First-principles data

We ran HSE06 on Cu2 Hg1 Se4 Si1 in I-42m and found that its average volume per atom is 22.8 Å³ per atom. We ran PBEsol on silicon monophosphide (SiP) in Pnnm (at 8 GPa) and found that its average volume per atom is 15.9 Å³ per atom. In the lab, SiP (Cmc21) at ambient pressure shows a volume of 20.64 Å³/atom (293 K, diffraction).